Calculated properties

| compound | space group | method | remark | result | experimental value |
|---|---|---|---|---|---|
| In$_{3}$GaP$_{4}$ | Pm, monoclinic | r2SCAN+SOC | - | calculated bandgap 1.05 eV | In0.75Ga0.25P (P63mc): band gap 1.6 eV (nanostructure, 10 K, photoluminescence assigned to band-to-band emission) |
| TiAlC2 | P-6m2 | PET-OMat-S (machine-learned potential) | - | atomic volume 11.8 Å³/atom | - |
| MgTe (magnesium telluride) | Pmmn, orthorhombic | GGA-PBEsol | - | elastic Debye temperature θ$_{D}$ 151.0 K | - |
| InAl3Bi4 | Cm | optB86b-vdW | doubtful: it includes the strain energy of another functional's geometry | formation enthalpy 0.07 eV/atom | - |